Tl3Mn2HfSe6 (C2/m, no. 12) was studied in r²SCAN+rVV10, where its volume equals 24.6 Å³/atom.
Within r²SCAN+rVV10, CNS2F5 (P-1) is found to have a volume of 14.4 Å³/atom. Experiment gives CNS2F5 (P-1) a volume of 15.72 Å³/atom (diffraction).